Simulation summary

Within DFT-r2SCAN, RaAl2S4 (I422) is found to have a density of 3.59 g/cm³, an energy above competing phases of 8 meV/atom and a cohesive energy of 4.62 eV/atom. LaPt (Cmcm) was studied in r2SCAN+rVV10, where its formation energy equals -1.2 eV per atom. When LaPt (Cmcm) is measured, the formation enthalpy is -199 kJ/mol (298 K, high temperature calorimetry). Within DFT-HSE06, AgCdBr3 (R-3) is found to have a magnetic moment of 0.0 μB per atom. AlTi4N3 MAX phase was studied in DFT-PBEsol, where its theoretical band gap equals 0.0 eV. Experimentally, AlTi4N3 (P63/mmc) has a band gap of 0 eV (a metal, no gap). ordered Hf0.5Zr0.5O2 (I-4m2) was studied in DFT-HSE06, where its theoretical band gap equals 5.7 eV. BeRh2O4 (Fd-3m) was studied in DFT-r2SCAN, where its density equals 6.92 g/cm³, its energy above competing phases equals 130 meV/atom and its cohesive energy equals 5.08 eV/atom. Within optB86b-vdW, ZnIn2Se2S2 (C2) is found to have a magnetic moment of 0.0 μB per atom. Within DFT-r2SCAN, foordite (tin niobate) is found to have a density of 5.67 g/cm³, an energy above competing phases of -29 meV/atom and a cohesive energy of 6.27 eV/atom. Within r2SCAN+rVV10, elpasolite CLLC is found to have a static dielectric constant of 9. Within DFT-HSE06, Sn4O(PO4)2 (P21) is found to have a theoretical band gap of 3.6 eV. AgTaS3 (Cmcm) was studied in r2SCAN+rVV10, where its formation energy equals -0.8 eV per atom. Li3PbI5 (Cm) was studied in DFT-HSE06, where its theoretical least direct gap equals 2.81 eV. Rb2W4O13 (P21/c) was studied in DFT-HSE06, where its theoretical least direct gap equals 3.95 eV. Within PBEsol, fully quasi-harmonic, Y2S3 (R-3c) is found to have a mean linear thermal expansion at 300 K in the full quasi-harmonic approximation by PBEsol of 6.1 10⁻⁶/K. LaTcPO (P4/nmm) was studied in DFT-r2SCAN, where its formation energy equals -2.1 eV per atom. Within DFT-r2SCAN, WCoP (Pnma) is found to have a share of sunlight that a flat surface absorbs of 46 %, a plasmonic quality −ε1/ε2 at 633 nm of 0.00 and a reflectance at 633 nm of 54 %. YHg3 (Pm-3m) was studied in DFT-r2SCAN, where its density equals 12.02 g/cm³, its cohesive energy equals 1.76 eV/atom and its states at Fermi level equals 0.837 per eV per atom. Within DFT-r2SCAN, CaAlB4 (Cmmm) is found to have a volume of 10 Å³ per atom. Within DFT-PBEsol, YNbB4 (P6/mmm) is found to have a phonon-limited resistivity at 300 K of 8 μΩ cm. K2HgI4 (P-4m2) was studied in DFT-HSE06, where its volume equals 48 Å³ per atom. As measured, K2HgI4 (P31c) has a volume of 63.02 Å³/atom (diffraction). Within r2SCAN, for the best-conducting or the mean polarisation, L21 YPd2In is found to have an energy of the lowest plasmon for the best-conducting or the mean polarisation of 12.04 eV. Within DFT-r2SCAN, poyarkovite (Hg3OCl) is found to have a formation energy of -0.5 eV per atom. Within r2SCAN+rVV10, for the best-conducting or the mean polarisation, Li2Ca3Hf8N12 (R-3m) is found to have an energy of the lowest plasmon for the best-conducting or the mean polarisation of 2.06 eV. Within DFT-r2SCAN, ordered Hf0.5Ti0.5N (I41/amd) is found to have a magnetic moment of 0.0 μB per atom.